Simulation summary

## wurtzite BP, +1% biaxial strain in the (0001) plane
PBE0 results
calculated smallest direct gap: 4.316 eV
expt.: BP (F-43m): smallest direct gap = 4.25 eV (film, photo- and electroreflectance)